V3Ni2N (P4132)
functional: DFT-r2SCAN
computed E_gap: 0.00 eV

YSbSe4 (Pnma)
functional: r²SCAN+rVV10
mean atomic volume: 24.9 Å^3/atom

Mn3Se2S (Pmmn)
functional: r²SCAN+rVV10
net magnetization: 0.00 μB per atom

MgB7 (Imma)
functional: DFT-HSE06
computed E_gap: 2.16 eV
lab value: band gap 1.9 eV (single crystal, UV-vis spectroscopy)